DFT results

crystal  symmetry  system  method  remark  result  observed
tetragonal AgTlCoCl4  I-4  spins parallel  PBEsol+U  -  highest spin magnetic moment among all atomic sites 2.540 μ_B  -
rhombohedral Na2Mn3Cl8  R-3m  spins parallel  r²SCAN  -  highest spin magnetic moment among all atomic sites 4.461 μ_B  -
monoclinic Co2IrMoO8  C2/m  -  PBE+U  -  highest spin magnetic moment among all atomic sites 2.750 μ_B  -
MnFeS2  P-4m2  -1% biaxial strain in the (001) plane  HSEsol  not the ground state; doubtful  highest spin magnetic moment among all atomic sites 3.841 μ_B  -
tetragonal NdPd2Sn2  I4/mmm  -3% uniaxial strain along [100], other dimensions held  HSE06  -  highest spin magnetic moment among all atomic sites 3.084 μ_B  -
monoclinic chromium selenide bromide (CrSeBr)  C2/m  spins up-up-down  LDA  -  highest spin magnetic moment among all atomic sites 2.789 μ_B; magnetic energy difference ΔE vs. the FM-start calculation 66.39 meV per Cr atom  -
tetragonal CrPt2In  P4/mmm  -  WC  -  highest spin magnetic moment among all atomic sites 3.744 μ_B  -
triple perovskite barium nickel niobate  -  -1.5% uniaxial strain along [11-20]  r²SCAN  -  highest spin magnetic moment among all atomic sites 1.684 μ_B; E_strain 2.319 meV/atom; uniaxial stress σ (positive in tension) -3.461 GPa  unstrained Ba3NiNb2O9 (P-3m1): ordered moment = 1.81 μB (for Ni, 2 K, neutron powder diffraction)
Rb2NaCrI6  P-3m1  -  r2SCAN0  -  highest spin magnetic moment among all atomic sites 3.339 μ_B  -
orthorhombic Mo2InGaO8  Imm2  +3% shear strain between [001] and [010]  HSE06  -  highest spin magnetic moment among all atomic sites 1.061 μ_B  -
triclinic C4H10Br2CuN10  P-1  at 2 GPa  r2SCAN+rVV10  -  highest spin magnetic moment among all atomic sites 0.587 μ_B  -
NaFeSb2O6  R3  on the lattice of NaFeBi2O6  HSE06  -  highest spin magnetic moment among all atomic sites 4.195 μ_B  -